Simulation summary

| crystal | space group | case | theory | remark | result | experimental value |
|---|---|---|---|---|---|---|
| Mg2InN | R-3m | (11-20) surface, 9.6 Å film | r2SCAN meta-GGA | - | average nearest-neighbor distance 2.324 Å; film thickness t from the outermost nuclear positions 7.816 Å; minimum interatomic distance 1.981 Å | - |
| chalcopyrite CuInSe2 | - | - | sX-LDA | - | calculated widest DOS gap near the Fermi level EF 0.897 eV; calculated HOMO-LUMO gap 0.897 eV | band gap 1.04 eV (chalcopyrite, single crystal, 300 K, spectroscopic ellipsometry) |
| CuV5 | Cmmm, no. 65 | (010) surface plane, 6.0 Å thick layer | DFT (PBEsol) | - | surface energy per unit area 3.2 J/m^2 | - |
| ordered In0.5Ga0.5P0.25As0.75 | Pm, no. 6 | substitutional nitrogen on the arsenic site (site 6 of 6), site fraction 1/12 | B1WC | - | calculated HOMO-LUMO gap 0.168 eV | - |
| Ge5Sn | P1, no. 1 | neutral vacant germanium site (site 9 of 10), 36-atom host supercell | DFT (PBEsol) | - | density of states N(E) averaged over approximately EF ± 0.4 eV 0.201 states/eV per atom | - |
| FeAs4 | C2/m | (110) surface, 10.5 Å film | HSE06 hybrid DFT | - | calculated electronic band gap 0.5 eV | - |
| BaFeO8S2 | P-3, no. 147 | neutral vacant oxygen site (3-fold site), 36-atom cell, μi = μi(pure element) | DFT (PBEsol) | - | formation energy E_f 2.7 eV | - |
| Mg2Zn5Te7 | Imm2 | Cu substituting for Zn (site 2 of 3), 1 in 10 | r2SCAN meta-GGA | - | calculated widest DOS gap near the Fermi level EF 1.755 eV; calculated HOMO-LUMO gap 0.000 eV | - |
| AuCuPd4 | P4/mmm, no. 123 | (101) surface plane, 10.7 Å thick layer | HSEsol | - | calculated electronic band gap 0.0 eV | - |
| Cd5HgSe4Te2 | Cm | - | HSE12 | - | calculated widest DOS gap near the Fermi level EF 1.341 eV; calculated HOMO-LUMO gap 1.341 eV | - |
| BaInSb | Pnma, no. 62 | - | PET-OMAD-S (machine-learned potential) | - | min. optical phonon freq. at Γ (imag. as negative) 28.56 1/cm | - |
| ordered Ge1.5Si2.5C3 | Cm, no. 8 | neutral antisite silicon on the germanium sublattice (next to 2 C), 42-atom host supercell | DFT-LDA | - | density of states N(E) averaged over approximately EF ± 0.4 eV 0.117 states/eV per atom | - |
| Br5RbSTaTl | Imm2, no. 44 | - | r2SCAN meta-GGA | - | electron effective mass m* 1.20 m₀ | - |
| Ba2FN2 | C2/c, no. 15 | (010) surface plane, 4.1 Å thick layer | BLYP | doubtful: it includes the strain energy of another functional's geometry | surface energy per unit area 0.6 J/m^2 | - |
| CsTiO6I | P312 | neutral Cs interstitial, 27-atom cell, from the pure elements | DFT-LDA | doubtful: it includes the strain energy of another functional's geometry | formation energy E_f -2.5 eV | - |
| Cu2La2O5 | Pbam, no. 55 | - | r2SCAN meta-GGA | - | density of states N(E) averaged over approximately EF ± 0.4 eV 0.242 states/eV per atom | - |
| Ag2BiIn3 | Fmm2, no. 42 | (110) surface plane, 9.9 Å thick layer | HSE06 hybrid DFT | - | calculated electronic band gap 0.0 eV | - |
| SnSi4C2Ge3 | Cm | Bi substituting for Si (next to 2 C), 1 in 12 | r2SCAN meta-GGA | - | density of states N(E) averaged over approximately EF ± 0.4 eV 0.151 states/eV per atom | - |
| PdTi | - | (100) film, thickness ≈ 11 Å | MS-B86bl | - | workfunction 4.0 eV | - |
| PRu2SiSr | I4mm, no. 107 | (100) surface plane, 8.2 Å thick layer | r2SCAN+D3(BJ)-ATM | - | workfunction 3.9 eV | - |
| Co3Mn4Ni | P4/mmm, no. 123 | (110) surface plane, 4.0 Å thick layer | r2SCAN meta-GGA | - | magnetic moment 2.9 μB/atom | - |
| Al5As2GaP4 | Cm, no. 8 | neutral vacant arsenic site (next to 2 Al and 2 Ga), 36-atom cell, μi = μi(pure element) | r2SCAN meta-GGA | doubtful | formation energy E_f 3.9 eV | - |
| Al2BaTe4 | P4/nbm, no. 125 | (100) surface plane, 8.4 Å thick layer | DFT-LDA | - | calculated electronic band gap 2.1 eV | - |
| Al2CoNi2 | R-3m, no. 166 | - | MACE-MPA-0 (machine-learned potential) | - | elastic stiffness c44 63.98 GPa; Poisson's ratio νH in the Hill approximation 0.313; longitudinal acoustic velocity (polycrystalline average) 6.160 km s⁻¹; transverse sound velocity vt of the polycrystalline aggregate 3.211 km s⁻¹; ΘD (elastic) 466.1 K | - |